1. YCrO4 (I41/amd), (110) surface, 10.0 Å film: DFT-r2SCAN net moment 0.17 μB/atom
2. NiAgIn4 (P4/mmm), neutral In vacancy, 24-atom cell, from the pure elements: PET-OMat-S (machine-learned potential) defect formation energy 1.26 eV
3. Ba2PtCuZn6 (R-3m), (11-20) surface, thickness t = 9.9 Å: r²SCAN+SOC (remark: doubtful: it includes the strain energy of another functional's geometry) surface energy 0.86 J/m2
4. In2Se5 (C2/m): r²SCAN+D3(BJ) volume 27.3 Å³/atom
5. LiCaSb (Pnma), (001) surface, 8.2 Å film: DFT (LDA) surface energy 0.87 J/m2
6. LaNbSi3 (P6_3/mmc), Sr_La, 1 in every 6 substituted: DFT-HSE06 density of states within about 0.4 eV of the Fermi level 0.330 states/eV per atom
7. MnAlSi (P4/nmm), (001) surface, thickness t = 11.4 Å: DFT-PBEsol work function 4.67 eV
8. NaCl-type yttrium antimonide, (001) surface, thickness t = 12.2 Å: DFT-r2SCAN (remark: doubtful) work function 4.06 eV
9. Zr3SeTe5 (P3m1): rVV10 lattice constant a 3.984 Å, lattice constant c 19.95 Å
10. Ba3Y2MoO9 (P-3m1), neutral Y-on-Ba antisite (site 1 of 2), 30-atom cell: TM net spin moment of the cell 1.001 μB, largest spin moment on one atom 0.387 μB
11. B19′ TiPd: DFT (LDA) calculated band gap 0.00 eV
12. NbCr5RuPd (Pmm2): DFT-PBEsol volume 12.9 Å³/atom
13. Mo2Rh12SnGe (I4/mmm): optB86b-vdW (remark: doubtful: it includes the strain energy of another functional's geometry) energy of mixing from MoRh6Sn and MoRh6Ge in the P4/mmm structure 5.400 meV/atom
14. Fe15Si (Pm-3m), V_Fe⁰ (site 4 of 4), supercell size: 32 atoms: DFT-r2SCAN mean outward shift of the defect site's first shell of neighbours -0.106 Å, largest shift of a host atom 0.141 Å
15. La2PdAl2 (C2/m), Ni_Al (4-fold site), 1 in every 12 substituted: DFT-PBEsol substitution energy 0.70 eV
16. BaNiGe, (001) film, about 8 Å thick (on the ordered crystal's own axes), with Si for the outermost Ge: HISS work function 4.08 eV
17. Ni2Si (P-62m), (10-10) surface, 22.1 Å film: r²SCAN+rVV10 work function 5.06 eV; vs experiment: Ni2Si (Pnma): work function = 4.94 eV
18. VNi3Se4 (P-43m): OFR2 density of states within about 0.4 eV of the Fermi level 0.880 states/eV per atom
19. HfSi2 (hafnium disilicide), (0001) thin film, thickness of about 11 Å, with substitution of the outermost Hf by Nb: vdW-DF-cx work function 4.12 eV
20. tetragonal spinel ZnV2O4: DFT-PBEsol (remark: not the ground state) density of states within about 0.4 eV of the Fermi level 0.651 states/eV per atom, spin polarisation near the Fermi level 71.71 %, largest spin moment on one atom 1.396 μB; vs experiment: ordered moment = 0.65 μB (for V, 1.8 K, neutron powder diffraction)
21. marrite (AgPbAsS3), (001) surface, thickness t = 7.3 Å: TASK electron affinity 2.93 eV
22. B2 ScIr (Pm-3m), (110) surface, 6.8 Å film: DFT-r2SCAN surface energy 2.00 J/m2
23. Co2AlGe (P4/mmm), Si_Ge, 1 in every 8 substituted: r²SCAN+rVV10 density of states within about 0.4 eV of the Fermi level 0.476 states/eV per atom
24. Ti6TaMoCu4 (I4/mmm): DFT-HSE06 (remark: doubtful: the cell and its end members may not have kept one structure) energy of mixing from Ti3MoCu2 and Ti3TaCu2 in the P4/mmm structure 50.02 meV/atom